DFT results

When triclinic ordered Sn0.5Ge0.5Se0.125S0.125Te0.75 (P-1) is calculated with r2SCAN, the volume per atom is 28.2 Å^3/atom.

When cubic SnTi3 (Pm-3m) is calculated with HSE06, the computed E_g is 0.00 eV.

When hexagonal PdYMg (P6_3/mmc) is calculated with HSE06 (remark: doubtful: it includes the strain energy of another functional's geometry), the formation enthalpy is -0.71 eV per atom.

Experiment gives unstrained ScSe (Fm-3m) a volume of 20.09 Å³/atom (diffraction). We ran SevenNet-0 (machine-learned potential) on rock-salt ScSe (Fm-3m) (-3% (111) biaxial strain) and found that its volume per atom is 20.2 Å^3/atom.

When cubic SnIr7 (Fm-3m) is calculated with PBEsol (remark: doubtful: the average over energy may be far from the value at the Fermi level itself, and can even change the other way), the density of states N(E) averaged over approximately E_F ± 0.2 eV is 0.801 states/eV per atom.

When monoclinic C4Br6 (C2/m) is calculated with r²SCAN+rVV10, the average electron effective mass is 1.80 mₑ.

As measured, Sc2S3 (Fddd) has a band gap of 2.8 eV. We ran HSE06+D3 on rhombohedral Sc2S3 (R-3m) and found that its computed E_g is 2.68 eV.

We ran SOGGA11 on monoclinic Ni5Co (P2/m) and found that its density of states N(E) averaged over approximately E_F ± 0.2 eV is 1.647 states/eV per atom, its spin polarization ratio near the Fermi energy is -77.83 % and its max. atomic spin moment m_s is 1.758 μB.

When Ga6AsP5 (C222) (+1.6% uniaxial strain along [010]) is calculated with r²SCANh, the computed lowest direct band-gap energy E_dir is 2.213 eV.

We ran SCAN+rVV10 on monoclinic Pt2Ni2Rh (C2/m) and found that its net spin moment is 0.64 μ_B/atom.

When Fe4As5O13 (P-1) is calculated with r2SCAN (remark: not the ground state), the net spin moment is 0.86 μ_B/atom.

When monoclinic CH4N2Se (P2_1/c) is calculated with HSE06+D3, the computed lowest direct band-gap energy E_dir is 4.902 eV.

When rhombohedral MoRaF6 (R-3m) (-2% (11-20) biaxial strain) is calculated with r²SCANh, the computed E_g is 1.69 eV.

We ran MACE-MPA-0 (machine-learned potential) on tetragonal ScY4Sb5 (I4/m) and found that its lowest Γ-point phonon frequency excluding acoustic modes (imaginary reported as negative) is 64.34 1/cm.

We ran PBEsol on rhombohedral VTlBa2O6 (R-3) (remark: doubtful) and found that its harmonic mean of the directional hole effective masses is 0.827 mₑ.

When orthorhombic MnNiSb2O8 (Cmmm) is calculated with HSE06, the net spin moment is 0.42 μ_B/atom.

We ran HISS on SbCl5 (P21/c) (at 1 GPa) and found that its average electron effective mass is 1.10 mₑ.

When trigonal ordered Hg0.75Zn0.25S0.5Te0.5 (P3m1) is calculated with OFR2, the volume per atom is 28.4 Å^3/atom.

When cubic YLiCs2I6 (Fm-3m) (under uniaxial strain of +2% in the [110] direction) is calculated with MS-PBEl, the computed lowest direct band-gap energy E_dir is 3.525 eV.

When AgAlO2 (P63/mmc) (+3.6% shear strain between [11-20] and [1-100]) is calculated with PBEsol (remark: doubtful: two programs disagree under PBEsol), the harmonic mean of the directional hole effective masses is 2.001 mₑ.

When tetragonal Al3CuPr (I4mm) is calculated with PBEsol, the volume per atom is 18.5 Å^3/atom.

We ran r2SCAN on tetragonal AlCd4Hf5 (P4/mmm) (+1.5% (001) biaxial strain) (remark: doubtful) and found that its E_strained − E_unstrained is 2.756 meV/atom.

When tetragonal B2PAs (I-42d) (under uniaxial strain of -0.8% in the [001] direction) is calculated with GFN1-xTB (tight binding), the harmonic mean of the directional hole effective masses is 0.232 mₑ, the E_strained − E_unstrained is 0.627 meV/atom and the σ_uniaxial (tensile > 0) is -2.016 GPa.

When tetragonal AlPbPt6 (P4/mmm) is calculated with PBEsol, the formation enthalpy is -0.41 eV per atom.